Task: estimate the DFT (r2SCAN) result for hafnium monosulfide (#194).
Answer: density of states within about 0.2 eV of the Fermi level 0.279 states/eV per atom and mean Fermi velocity 5.305 10⁵ m/s

Q: What does DFT (r2SCAN) give for La4Se3O4 (#38) ((010)-plane biaxial strain: -2.4%) (remark: without LO-TO splitting)?
A: The highest zone-center phonon is 493 cm-1.

Task: estimate the DFT-PBEsol result for ordered MgSe0.5Te0.5 (#160).
Answer: static dielectric constant 7.8

Task: estimate the DFT (r2SCAN) result for CaRh3Ga2 (#191).
Answer: formation energy -0.70 eV/atom

Task: estimate the DFT-PBEsol result for Na3LiH4Se4 (#1).
Answer: formation energy -0.58 eV/atom

Task: estimate the hybrid DFT (HSE06) result for perovskite lanthanum scandium oxide (+2.4% [010] uniaxial strain, lateral dimensions fixed).
Answer: calculated smallest direct gap 5.821 eV
In experiments on unstrained LaScO3 (Pnma), the band gap is 6.0 eV (onset of optical conductivity).

Q: What does DFT (r2SCAN) give for double perovskite NaLa2TaO6 ([010], [100] shear strain component = +0.75%)?
A: The energy relative to the unstrained cell is 0.137 meV/atom and the shear stress is 0.422 GPa.

Q: What does PBEsol+D3(BJ) give for Ba4Sr2Te5S (#8) (remark: doubtful: it includes the strain energy of another functional's geometry)?
A: The formation energy is -1.82 eV/atom.

Task: estimate the PET-OMAD-S (machine-learned potential) result for AgGaGeO4 (#82).
Answer: lowest optical phonon at the zone centre (negative if imaginary) 62.09 cm⁻¹, mean lattice thermal conductivity at 300 K 1.852 W/(m K), lattice thermal conductivity across the c axis at 300 K 1.959 W/(m K), lattice thermal conductivity along the c axis at 300 K 1.638 W/(m K) and mean lattice thermal conductivity at 300 K with a single isotope of each element 1.857 W/(m K)

Q: What does MS2 give for BaAuGe2 (#166)?
A: The volume is 24.3 Å³/atom.

Q: What does DFT-PBEsol give for KB2TaO6 (R-3)?
A: The volume is 12.6 Å³/atom.

Task: estimate the DFT-PBEsol result for In2BiS (#166).
Answer: lowest optical phonon at the zone centre (negative if imaginary) 69.61 cm⁻¹

Q: What does hybrid DFT (HSE06) give for PdCu2Al (F-43m)?
A: The formation energy is -0.47 eV/atom.

Task: estimate the r²SCAN+rVV10 result for CdNiC2O6 (#148) ((0001)-plane biaxial strain: +2%).
Answer: volume 10.1 Å³/atom

Q: What does hybrid DFT (HSE06) give for CdZn2SeTe2 (P2)?
A: The lattice constant a is 4.177 Å, the lattice constant b is 9.756 Å, the lattice constant c is 4.319 Å, the density is 6.156 g/cm³, the mean distance to the nearest neighbour is 2.636 Å and the β of the conventional cell is 117.8 °.

Q: What does hybrid DFT (HSE06) give for Cs2HfCl4Br2 (#12) ((100)-plane biaxial strain: +1%)?
A: The calculated smallest direct gap is 5.011 eV.

Task: estimate the DFT-PBEsol result for strontium yttrate (#227).
Answer: volume 16.4 Å³/atom
Measurements on SrY2O4 (Pnma) find a volume of 14.58 Å³/atom (diffraction).

Q: What does MS-PBEl give for W2Ni (#140)?
A: The formation energy is 0.08 eV/atom.

Q: What does rMS-RPBEl give for Ru2Si (#189)?
A: The density of states within about 0.2 eV of the Fermi level is 0.650 states/eV per atom.

Q: What does PET-MAD-S 1.6+D3(BJ) (machine-learned potential) give for Cd2SeS (P3m1) (1 + 1 superlattice)?
A: The volume is 26.6 Å³/atom.

Q: What does DFT (r2SCAN) give for Sb4Se4BrCl3 (P3m1) (remark: doubtful: it includes the strain energy of another functional's geometry)?
A: The energy of mixing from SbSeCl and SbSeBr in the P3m1 structure is 0.203 meV/atom.

Q: What does EAM (force field) give for Ta4Mo (R-3m)?
A: The volume is 17.5 Å³/atom.

Q: What does WC give for BaCa2Sb2 (#164)?
A: The calculated smallest direct gap is 1.425 eV.

Q: What does r²SCAN+D3(BJ) give for Sn2Pt2S4Te3Se (#8)?
A: The density is 6.722 g/cm³, the mean distance to the nearest neighbour is 2.515 Å, the lattice constant a is 12.16 Å, the lattice constant b is 7.620 Å, the lattice constant c is 8.478 Å and the β of the conventional cell is 130.0 °.

Q: What does vdW-DF2 give for SrMg2Se3 (#71)?
A: The lowest optical phonon at the zone centre (negative if imaginary) is -118.0 cm⁻¹.

Q: What does optB88-vdW give for Rb2KTcO4 (#82) (at 7.5 GPa)?
A: The volume is 17.0 Å³/atom.

Task: estimate the DFT (LDA) result for TaVRu2 (#123).
Answer: formation energy -0.19 eV/atom

Task: estimate the MACE-MPA-0 (machine-learned potential) result for YInSSe (#160).
Answer: lowest optical phonon at the zone centre (negative if imaginary) 35.88 cm⁻¹

Task: estimate the optPBE-vdW result for InSnO3 (#162) (remark: without LO-TO splitting).
Answer: highest zone-center phonon 656 cm-1

Task: estimate the r²SCAN+D3(BJ)-ATM result for ordered AlAs0.4P0.6 (#160).
Answer: mean electronic relative permittivity 7.660, long-wavelength refractive index (mean over directions) 2.768 and birefringence (extraordinary less ordinary index) 0.000

Task: estimate the HISS result for Mo2PtAu (Cmmm) (on the lattice of Nb2PtAu).
Answer: density of states within about 0.2 eV of the Fermi level 0.712 states/eV per atom and mean Fermi velocity 4.309 10⁵ m/s

Q: What does RPA@r²SCAN give for LiZnBiF6 (#143)?
A: The formation energy is -2.58 eV/atom.